Measurements on unstrained TiSe2 (P-3m1) find a volume of 21.60 Å³/atom (diffraction). TiSe2 (P63mc) (-2% biaxial strain in the (0001) plane) was studied in rev-vdW-DF2, where its mean atomic volume equals 21 Å³/atom.
SiGa (I4̄m2, #119) was studied in r2SCAN, where its mean atomic volume equals 17 Å³/atom.
Within PBEsol, Ti3VCrN5 (R3m) (+2% biaxial strain in the (0001) plane) is found to have a mean atomic volume of 9 Å³/atom.
Within PBEsol, CoNi₅ (P4/mmm, #123) is found to have a mean atomic volume of 10 Å³/atom.
Within SevenNet-l3i5 (machine-learned potential), NpRu₂Ge₂ (I4/mmm, #139) is found to have a mean atomic volume of 18 Å³/atom.
GdIn₂ (P6/mmm, #191) was studied in SCAN+rVV10, where its mean atomic volume equals 25 Å³/atom.
Experiment gives CO2 (Pa-3) a volume of 14.82 Å³/atom (150 K, diffraction). CO₂ (Pbcn, #60) was studied in HSE06+D3, where its mean atomic volume equals 16 Å³/atom.
Experiment gives In3S4 (Fd-3m) a volume of 22.02 Å³/atom (diffraction). In₃S₄ (C2/m, #12) was studied in MACE-MPA-0 (machine-learned potential), where its mean atomic volume equals 24 Å³/atom.